Within PBEsol, LaSeH (space group P-6m2) is found to have an aggregate shear-wave velocity V_S of 2.871 km s⁻¹ and a Debye temperature from elastic constants of 354.1 K.

Within HSE06, Cu3BS4 (space group I-42m) is found to have an average volume per atom of 15.9 Å³ per atom.

Within v2-sregTM, Ag5Te2Se (space group C2/c) is found to have a calculated VBM–CBM gap of 0.00 eV.

TiPdHg2 (space group P4/mmm) was studied in r2SCAN (remark: not the ground state), where its electronic density of states near the Fermi level (within about 0.2 eV) equals 0.776 states/eV per atom, its spin polarisation near the Fermi level equals 32.73 % and its largest atomic spin magnetic moment equals 1.344 μB.

Within PET-OMAD-S (machine-learned potential), Cs2K2Mg4Sb3As (space group I4mm) is found to have a G_Hill of 12.53 GPa, an E_Hill of 31.17 GPa, a C11 of 48.89 GPa, a C12 of 7.36 GPa, a C13 of 12.64 GPa and a C33 of 25.28 GPa.

Within PBEsol+D3(BJ), hexagonal LiO is found to have a calculated direct gap E_g,dir of 2.277 eV. Measurements on LiO (P63/mmc) find an optical gap of 3.0 eV (powder, 295 K, UV/Vis diffuse reflectance).

Ba2OsCoO6 (space group Fm-3m) was studied in TM (remark: not the ground state), where its average volume per atom equals 12.9 Å³ per atom.

Within r2SCAN, AgCu2BiSe4 (space group I-42m) is found to have an average volume per atom of 24.9 Å³ per atom.

Within MACE-MPA-0 (machine-learned potential), wolframite-type ScNbO4 (space group P2/c) is found to have an average volume per atom of 12.1 Å³ per atom.

Within PBEsol, Ti (space group P6/mmm) (+1% strain applied along the [0001] axis) is found to have a ⟨v_F⟩ of 2.332 10⁵ m/s, an energy difference ΔE with respect to the unstrained lattice of 1.280 meV/atom and a uniaxial tensile stress (negative in compression) of 2.329 GPa.

HfMoSn2S8 (space group C2/m) was studied in PBEsol+DMFT, where its largest long-lived d-shell local moment in the paramagnetic state equals 1.178 μB and its largest unscreened (instantaneous) d-shell local moment equals 2.047 μB.

Within PBEsol, Mg4PtPdGe2 (space group P-6m2) is found to have an average volume per atom of 17.6 Å³ per atom.

Within HSE06, CaYCo2Al (space group Imm2) (remark: doubtful: it relaxed to a cell whose proportions differ from the given one's by over 8%) is found to have a lowest q = 0 optical phonon frequency ν_opt (minus sign if imaginary) of 115.7 cm-1.

Within r2SCAN+D3(BJ), C18H4Cl4N4S4 (space group P-1) is found to have an average volume per atom of 13.5 Å³ per atom. In experiments on it, the volume is 13.47 Å³/atom (93 K, diffraction).

Within r2SCAN, GaAl7P2As6 (space group Pm) ((100) biaxial strain, ε = -1%) is found to have a calculated direct gap E_g,dir of 1.777 eV.

Cd3STe2 (space group Imm2) was studied in HSE06, where its calculated direct gap E_g,dir equals 1.373 eV.